DFT results

TiLaKO₄(100) (No. 129), 3.8 Å thin film | HSE06 | calculated band gap 4.90 eV; vs lab value: bulk TiLaKO4 (P4/nmm): band gap = 4.09 eV (powder)
HfZrSi2, (100) film, about 11 Å thick (on the ordered crystal's own axes), with Ti for the outermost Zr | PBEsol | density of states within about 0.2 eV of the Fermi energy 0.574 states/eV per atom